Crystal  Space group  Case  lab value  Functional  Cell volume per atom [A^3/atom]
LaPtAsO6  P312, #149  -  -  OFR2  13
CsRbH4N2  Pm  +1.5% biaxial strain in the (001) plane  -  PET-MAD-S 1.6+D3(BJ) (machine-learned potential)  16
Sn2GeSi  P3m1  +0.75% biaxial strain in the (11-20) plane  -  PET-OMAD-S (machine-learned potential)  28
KMgBN2  I-4m2, #119  -  -  PET-OMAD-S (machine-learned potential)  18
LaBN2  R-3m, #166  biaxially strained by -2.25% in the (10-10) plane  unstrained LaBN2 (P-1): volume 12.64 Å³/atom (diffraction)  PET-MAD-S 1.6 (machine-learned potential)  16
Zr8CN  Fm-3m, #225  -  -  OFR2  19
ordered In0.25Al0.75P0.5As0.5  R3m, #160  biaxially strained by -1% in the (0001) plane  -  DFT-HSE06  23
CdAlGaSe3Te  P1, #1  -  -  DFT-r2SCAN  28